Simulation summary

Crystal & Space group & Case & Method & Remark & Result & lab value \\
\hline
ordered Cd$_{0.5}$Hg$_{0.5}$I$_{2}$ & P-4m2, tetragonal & - & LDA & - & theoretical VBM–CBM gap 1.2 eV & - \\
GeTeO$_{4}$ & Cmmm, orthorhombic & - & PBEsol & - & softest optical mode frequency at q = 0 (negative if unstable) 68.91 1/cm & - \\
ordered Ge$_{0.5}$Sn$_{0.5}$O$_{2}$ & P2$_{1}$/c, monoclinic & - & PBE & - & volume 11 Å³/atom & - \\
NiS & P4$_{2}$/mmc, tetragonal & fixed PtS cell & PBEsol & - & mean nearest-neighbor separation 2.306 Å; average Ni-site bond length (4 nearest neighbors) 2.306 Å & - \\
In$_{5}$BN$_{4}$P$_{2}$ & P3m1, trigonal & +1% (0001) biaxial strain & PBEsol & - & energy difference ΔE with respect to the unstrained lattice 2.168 meV atom⁻¹; half-trace of the in-plane stress tensor (compression negative) 2.150 GPa & - \\
Al$_{2}$PdNi & P2$_{1}$/m, monoclinic & - & SevenNet-0 (machine-learned potential) & - & arithmetic mean of the Voigt and Reuss shear moduli 39.97 GPa; aggregate Young's modulus Y (VRH) 110.3 GPa & - \\
MoTa & Cmmm, orthorhombic & shear strain of +1.2% between the [100] and [010] directions & PBEsol & - & DOS within ~0.2 eV of E$_{F}$ 0.721 states/eV per atom; mean magnitude of the group velocity on the Fermi surface 6.492 10⁵ m/s & - \\
MgInS2I & P2/m & - & PBE+D3(BJ) & - & average electron effective mass 0.18 m_0 & - \\
GeSi3O8 & P312 & P312 order with 50% unlike pairs & PBE0 & - & theoretical VBM–CBM gap 7.4 eV & - \\
H2CdO2 & P-3m1 & - & rev-vdW-DF2 & - & C$_{33}$ 54.71 GPa; C$_{44}$ 18.78 GPa; ν$_{H}$ 0.287 & - \\
CuAl & P2$_{1}$/m, monoclinic & -2% (010) biaxial strain & PET-MAD-S 1.6 (machine-learned potential) & - & volume 13 Å³/atom & unstrained CuAl (C2/m): volume = 14.03 Å³/atom (diffraction) \\
InGaSe2 & I222 & - & PBE & doubtful: it includes the strain energy of another functional's geometry & enthalpy of formation -0.4 eV atom⁻¹ & - \\
LaSiGeTaO$_{8}$ & I-4m2, tetragonal & -0.75% (100) biaxial strain & HSE06@PBE & - & theoretical direct gap E$_{g}$,dir 5.195 eV & - \\
VKH$_{3}$ & Pm-3m, cubic & - & PBE & - & maximum local spin moment 1.948 μB & - \\
L10 NiFe & P4/mmm & -0.8% uniaxial strain along [001] & PBEsol & without LO-TO splitting & maximum zone-center phonon frequency (no LO-TO splitting) 304 1/cm & - \\
WVS2Se2 & P3m1 & +3% biaxial strain in the (0001) plane & PBE+D3(BJ) & - & theoretical VBM–CBM gap 0.0 eV & - \\
MoNiBa$_{2}$S$_{6}$ & Fm-3m, cubic & - & PBE & doubtful: it includes the strain energy of another functional's geometry & enthalpy of formation -1.0 eV atom⁻¹ & - \\
PdCo & Pm, monoclinic & shear strain of +4.5% between the [001] and [010] directions & PBE & - & net magnetic moment μ 1.1 μB/atom & unstrained PdCo (Fm-3m): saturation moment per atom = 1.16 μB (extrapolated to 0 K and infinite field, magnetic induction) \\
Ni$_{3}$Pd$_{2}$CoFe$_{2}$ & C2/m, monoclinic & +0.8% (010) biaxial strain & PBEsol & - & DOS within ~0.2 eV of E$_{F}$ 0.742 states/eV per atom; spin polarization around the Fermi energy -62.58 %; maximum local spin moment 2.958 μB; energy difference ΔE with respect to the unstrained lattice 1.837 meV atom⁻¹ & - \\
ordered In$_{0.75}$Ga$_{0.25}$P & P-4m2, tetragonal & +0.8% (001) biaxial strain & MACE-MPA-0+D3(BJ) (machine-learned potential) & - & energy difference ΔE with respect to the unstrained lattice 0.862 meV atom⁻¹; half-trace of the in-plane stress tensor (compression negative) 0.692 GPa & - \\
B2 MnPd & Pm-3m, cubic & - & PBEsol & not the ground state & net magnetic moment μ 2.2 μB/atom & - \\
NiPt$_{7}$GeSi$_{7}$ & Pm, monoclinic & - & r2SCAN+rVV10 & - & DOS within ~0.4 eV of E$_{F}$ 0.253 states/eV per atom & - \\
ZrSiO$_{4}$ & C2, monoclinic & at 4 gigapascals & PBEsol & - & volume 14 Å³/atom & ZrSiO4 (I41/amd) at ambient pressure: volume = 10.90 Å³/atom (diffraction) \\
hcp Cu & P6$_{3}$/mmc, hexagonal & +1.6% biaxial strain in (0001), no Poisson relaxation & PBEsol & - & mean nearest-neighbor separation 2.537 Å; d$_{min}$(Cu–first shell) 2.537 Å; distance from copper to the furthest atom in its first coordination sphere 2.564 Å & - \\